At the r2SCAN meta-GGA level, Ti₃CoPt₂Si₃ (P3m1) ((0001) biaxial strain, ε = +2%) shows a lattice constant a of 4.077 Å, a lattice constant c of 10.39 Å, a density of 7.515 g/cm³, a mean distance to the nearest neighbour of 2.476 Å, a shortest distance from Co to its first shell of neighbours of 2.401 Å and a longest distance from Co to its first shell of neighbours of 2.655 Å.
According to HSE06 hybrid DFT, RbNa2ReO4 (I-4) has a lattice constant a of 5.755 Å, a lattice constant c of 8.228 Å, a density of 4.651 g/cm³ and a mean distance to the nearest neighbour of 2.088 Å.
According to r2SCAN meta-GGA, CaO6Br2 (C2/c) has a lattice constant a of 11.57 Å, a lattice constant b of 7.727 Å, a lattice constant c of 7.738 Å, a density of 3.609 g/cm³, a mean distance to the nearest neighbour of 1.756 Å and a β of the conventional cell of 128.1 °.
According to r2SCAN meta-GGA, anosovite-type Ta₃N₅ ((100) biaxial strain, ε = +1%) has a lattice constant a of 3.844 Å, a lattice constant b of 10.38 Å, a lattice constant c of 10.41 Å, a density of 9.799 g/cm³, a mean distance to the nearest neighbour of 2.001 Å and a shortest distance from N to its first shell of neighbours of 1.961 Å. In the lab, Ta3N5 (Cmcm) shows a = 3.886, b = 10.212, c = 10.262 Å (diffraction, on the paper's own axes). In the lab, unstrained Ta3N5 (Cmcm) shows a density of 9.85 g/cm³.
According to DFT (PBEsol), NaZnAsO₄ (I-4) has a lattice constant a of 5.102 Å, a lattice constant c of 7.775 Å, a density of 3.730 g/cm³ and a mean distance to the nearest neighbour of 1.843 Å.
According to r2SCAN+rVV10, PbC₂O₄ (C2/c) has a lattice constant a of 10.46 Å, a lattice constant b of 5.320 Å, a lattice constant c of 7.705 Å, a density of 5.437 g/cm³, a mean distance to the nearest neighbour of 1.428 Å and a β of the conventional cell of 122.8 °.
According to r2SCAN meta-GGA, Mn₈Sn (I4/mmm) (-1% axial strain in the [001] direction) has a lattice constant a of 7.646 Å, a lattice constant c of 3.549 Å, a density of 8.935 g/cm³, a mean distance to the nearest neighbour of 2.321 Å, a shortest distance from Mn to its first shell of neighbours of 2.251 Å and a longest distance from Mn to its first shell of neighbours of 2.844 Å.
At the HSE06+D3 level, Hf₂Zr₂Se₇Te (Pm) (-0.75% axial strain in the [100] direction) shows a lattice constant a of 6.491 Å, a lattice constant b of 3.795 Å, a lattice constant c of 12.84 Å, a density of 6.405 g/cm³, a mean distance to the nearest neighbour of 2.676 Å and a shortest distance from Hf to its first shell of neighbours of 2.641 Å.
At the r2SCAN meta-GGA level, Ba5Ga5Sn (P-6m2) shows a lattice constant a of 5.999 Å, a lattice constant c of 11.00 Å, a density of 5.591 g/cm³, a mean distance to the nearest neighbour of 3.127 Å, a shortest distance from Ba to its first shell of neighbours of 3.463 Å and a longest distance from Ba to its first shell of neighbours of 4.492 Å. Experimentally, Ba5Ga5Sn (P-6m2) has a = 5.995, c = 10.86 Å (diffraction).
According to DFT (PBEsol), CoPt₂ (I4/mmm) ((001) biaxial strain, ε = +1%) has a lattice constant a of 2.718 Å, a lattice constant c of 11.16 Å, a density of 18.08 g/cm³, a mean distance to the nearest neighbour of 2.601 Å, a shortest distance from Co to its first shell of neighbours of 2.601 Å and a longest distance from Co to its first shell of neighbours of 2.718 Å.
At the r2SCAN meta-GGA level, HfAuCu4 (F-43m) shows a lattice constant a of 6.885 Å, a density of 12.81 g/cm³ and a mean distance to the nearest neighbour of 2.572 Å.
At the r2SCAN meta-GGA level, YNiAl₄Ge₂ (R-3m) shows a lattice constant a of 4.070 Å, a lattice constant c of 30.85 Å, a density of 4.511 g/cm³ and a mean distance to the nearest neighbour of 2.510 Å. Experimentally, YNiAl4Ge2 (R-3m) has a = 4.083, c = 30.845 Å (polycrystal, Guinier powder X-ray diffraction).
At the r2SCAN meta-GGA level, Ag3Au5Al6 (Amm2) shows a lattice constant a of 4.881 Å, a lattice constant b of 4.880 Å, a lattice constant c of 19.33 Å, a density of 10.61 g/cm³, a mean distance to the nearest neighbour of 2.655 Å and a shortest distance from Al to its first shell of neighbours of 2.585 Å.
According to DFT (PBEsol), Fe₁₀Si (C2/m) (spin polarisation off) has a lattice constant a of 11.17 Å, a lattice constant b of 3.860 Å and a lattice constant c of 6.368 Å.
According to HSE06+D3, C₇H₇ClO₄ (P-1) has a lattice constant a of 3.787 Å, a lattice constant b of 8.069 Å, a lattice constant c of 13.02 Å, a density of 1.616 g/cm³ and a mean distance to the nearest neighbour of 1.147 Å. Experiment gives it a = 3.729, b = 8.243, c = 13.056 Å (single crystal, 120 K, single-crystal diffraction, on the paper's own axes).
At the rev-vdW-DF2 level, GeBi₂Sb₂Te₇ (P-3m1) shows a lattice constant a of 4.346 Å, a lattice constant c of 23.83 Å, a density of 6.934 g/cm³, a mean distance to the nearest neighbour of 3.060 Å, a shortest distance from Bi to its first shell of neighbours of 3.076 Å and a longest distance from Bi to its first shell of neighbours of 3.255 Å.
According to HSE06+D3, Mg₂Al₂Se₅ (P-3m1) has a lattice constant a of 3.860 Å, a lattice constant c of 16.13 Å, a density of 3.969 g/cm³, a mean distance to the nearest neighbour of 2.451 Å, a shortest distance from Se to its first shell of neighbours of 2.282 Å and a longest distance from Se to its first shell of neighbours of 2.732 Å. In experiments on Mg2Al2Se5 (P-3m1), a = 3.88 Å.
According to r2SCAN meta-GGA, NiPdAuZn3 (I4/mmm) (+1.5% biaxial strain in the (110) plane) has a lattice constant a of 3.963 Å, a lattice constant c of 21.24 Å, a density of 11.12 g/cm³, a mean distance to the nearest neighbour of 2.608 Å, a shortest distance from Zn to its first shell of neighbours of 2.502 Å and a longest distance from Zn to its first shell of neighbours of 3.055 Å.
According to r2SCAN meta-GGA, Hf2V2SiGe (I4mm) has a lattice constant a of 3.681 Å, a lattice constant c of 14.27 Å, a density of 9.611 g/cm³ and a mean distance to the nearest neighbour of 2.616 Å.
According to DFT (PBEsol), Ga₄S₄SeTe (C2/m) (P = 6 GPa) has a lattice constant a of 9.866 Å, a lattice constant b of 4.191 Å, a lattice constant c of 9.874 Å, a density of 5.752 g/cm³, a mean distance to the nearest neighbour of 2.507 Å and a shortest distance from Se to its first shell of neighbours of 2.718 Å.
According to HSE06+D3, Kr (Im-3m) (P = 2 GPa) has a lattice constant a of 4.261 Å, a density of 3.598 g/cm³ and a mean distance to the nearest neighbour of 3.690 Å. As measured, Kr (solid, Fm-3m) at ambient pressure has a density of 3.07 g/cm³ (solidified gas).
According to DFT (PBEsol), BaCuTiH₆ (F-43m) has a lattice constant a of 7.552 Å, a density of 3.929 g/cm³, a mean distance to the nearest neighbour of 1.940 Å, a shortest distance from H to its first shell of neighbours of 1.836 Å and a longest distance from H to its first shell of neighbours of 1.940 Å.
At the r2SCAN meta-GGA level, Hf₂Zr₂Al₃ (P6/mmm) shows a lattice constant a of 5.378 Å, a lattice constant c of 5.419 Å, a density of 7.590 g/cm³, a mean distance to the nearest neighbour of 2.789 Å, a shortest distance from Al to its first shell of neighbours of 2.689 Å and a longest distance from Al to its first shell of neighbours of 3.123 Å.
At the r2SCAN meta-GGA level, Zr₅Tl (Cmmm) shows a lattice constant a of 4.461 Å, a lattice constant b of 13.93 Å, a lattice constant c of 4.416 Å, a density of 7.995 g/cm³, a mean distance to the nearest neighbour of 3.139 Å and a shortest distance from Tl to another atom of 3.139 Å.